Calculated properties

intermetallic BaNiPb3 in I4mm, no. 107 was studied in DFT-r2SCAN, where its volume equals 28.2 Å³/atom.
SrScAg2Ga2 in P-3m1 (+1.5% uniaxial strain along [0001]) was studied in SevenNet-0 (machine-learned potential), where its volume equals 23.2 Å³/atom.
Within DFT-r2SCAN, intermetallic TiNb2 in Cmcm, no. 63 (-1% biaxial strain in the (100) plane) is found to have a volume of 17.5 Å³/atom.
BaPbTi2O6 in Amm2 (+0.8% uniaxial strain along [010]) was studied in DFT-r2SCAN, where its volume equals 12.8 Å³/atom.
Within DFT-PBEsol, intermetallic TaAg8 in I4/mmm, no. 139 is found to have a volume of 16.8 Å³/atom.
tantalum niobium boride (TaNb3B4) in Pm-3m, no. 221 was studied in DFT-PBEsol, where its volume equals 11.9 Å³/atom.
C9H3Cl2NO2S in C2/c (at 1.5 GPa) was studied in rVV10, where its volume equals 11.8 Å³/atom. As measured, C9H3Cl2NO2S (C2/c) at ambient pressure has a volume of 13.11 Å³/atom (120 K, diffraction).
Within BEEF-vdW, W3BC3 in Imm2, no. 44 is found to have a volume of 10.3 Å³/atom.